According to r2SCAN+D3(BJ), tetragonal BaSrTi2O6 (BST 50/50) (P4mm) (under uniaxial strain of +2.4% in the [100] direction, other dimensions fixed) (remark: without LO-TO splitting) has a highest Γ-point phonon frequency of 776 cm-1.
According to PET-OMat-S (machine-learned potential), rhombohedral W3CP2 (R32) (remark: without LO-TO splitting) has a highest Γ-point phonon frequency of 471 cm-1.
At the SevenNet-0+D3(BJ) (machine-learned potential) level, rhombohedral Y2GaAlO6 (R3) (remark: without LO-TO splitting) shows a highest Γ-point phonon frequency of 712 cm-1.
At the DFT-PBEsol level, a 2D sheet of CdF2 (cadmium difluoride) (remark: without LO-TO splitting) shows a highest Γ-point phonon frequency of 316 cm-1.
At the DFT-r2SCAN level, a 2D sheet of Sb2Se2Te (-1.5% in-plane biaxial strain) (remark: without LO-TO splitting) shows a highest Γ-point phonon frequency of 207 cm-1.
At the DFT-PBE level, L10 NiZn (P4/mmm) (under biaxial strain of +3% in the (001) plane, other dimensions fixed) (remark: without LO-TO splitting) shows a highest Γ-point phonon frequency of 217 cm-1.
According to PET-MAD-S 1.6 (machine-learned potential), Na2Li2AsBr (R3m) (remark: without LO-TO splitting) has a highest Γ-point phonon frequency of 425 cm-1.
At the DFT-PBEsol level, trigonal GaAl2As3 (P3m1) ((0001) in-plane biaxial strain of +2.4%) (remark: without LO-TO splitting) shows a highest Γ-point phonon frequency of 361 cm-1.
According to MACE-MPA-0 (machine-learned potential), AlB2-type ThAl2 (+1.2% [0001] uniaxial strain) (remark: without LO-TO splitting) has a highest Γ-point phonon frequency of 385 cm-1.
At the DFT-PBE level, KNbSe2 (P63/mmc) (-2% biaxial strain in the (0001) plane) (remark: without LO-TO splitting) shows a highest Γ-point phonon frequency of 305 cm-1.
At the DFT-PBEsol level, cubic Ti4CN3 (Pm-3m) (at 7.5 GPa) (remark: without LO-TO splitting) shows a highest Γ-point phonon frequency of 647 cm-1.
At the GFN1-xTB (tight binding) level, wurtzite GaN (P63mc) (+2% uniaxial strain along [1-100], other dimensions held) (remark: without LO-TO splitting) shows a highest Γ-point phonon frequency of 453 cm-1. Experimentally, unstrained GaN (P63mc) has a highest zone-centre phonon of 692 cm⁻¹ (300 K, inelastic x-ray scattering).
At the DFT-r2SCAN level, trigonal Al2AsSb (P3m1) (remark: without LO-TO splitting) shows a highest Γ-point phonon frequency of 359 cm-1.
At the Stillinger-Weber (force field) level, wurtzite mercury(II) telluride (remark: without LO-TO splitting) shows a highest Γ-point phonon frequency of 171 cm-1. When HgTe (zinc blende, F-43m) is measured, the highest zone-centre phonon is 116 cm⁻¹ (film, 1.5 K, resonant Raman scattering).
According to rev-vdW-DF2, 3R-TaS2 (R3m) (at 2 GPa) (remark: without LO-TO splitting) has a highest Γ-point phonon frequency of 400 cm-1. Experimentally, TaS2 (2H, P63/mmc) at ambient pressure has a highest zone-centre phonon of 400 cm⁻¹ (Raman spectroscopy).
At the EAM (force field) level, tetragonal Fe2Co3Cu3 (P4mm) (remark: without LO-TO splitting) shows a highest Γ-point phonon frequency of 294 cm-1.
At the SevenNet-l3i5 (machine-learned potential) level, In3GaAlAs5 (Cm) (remark: without LO-TO splitting) shows a highest Γ-point phonon frequency of 323 cm-1.
At the MACE-MPA-0 (machine-learned potential) level, hexagonal ZnTe (zinc telluride) (P6_422) ((0001) in-plane biaxial strain of +1.5%) (remark: without LO-TO splitting) shows a highest Γ-point phonon frequency of 176 cm-1. Measurements on unstrained ZnTe (zinc blende, F-43m) find a highest zone-centre phonon of 177 cm⁻¹ (single crystal, 300 K, off-resonance Raman).
According to MACE-MPA-0 (machine-learned potential), rhombohedral MoTi3Ge4 (R3) (remark: without LO-TO splitting) has a highest Γ-point phonon frequency of 281 cm-1.
According to PET-OMAD-S (machine-learned potential), Sn3PtS7Se (R3m) (remark: without LO-TO splitting) has a highest Γ-point phonon frequency of 324 cm-1.
At the MACE-MPA-0 (machine-learned potential) level, tetragonal NaBiZr2O6 (P4mm) (remark: without LO-TO splitting) shows a highest Γ-point phonon frequency of 722 cm-1.
At the DFT-PBE level, cubic CaMg7Ge4 (P-43m) (remark: without LO-TO splitting) shows a highest Γ-point phonon frequency of 305 cm-1.
According to DFT-r2SCAN, CuPt-ordered InGaSb2 (R3m) ((0001) in-plane biaxial strain of +1.5%) (remark: without LO-TO splitting) has a highest Γ-point phonon frequency of 203 cm-1.
At the PET-OMAD-S (machine-learned potential) level, rhombohedral Hf2Zr3N5 (R-3m) (remark: without LO-TO splitting) shows a highest Γ-point phonon frequency of 553 cm-1.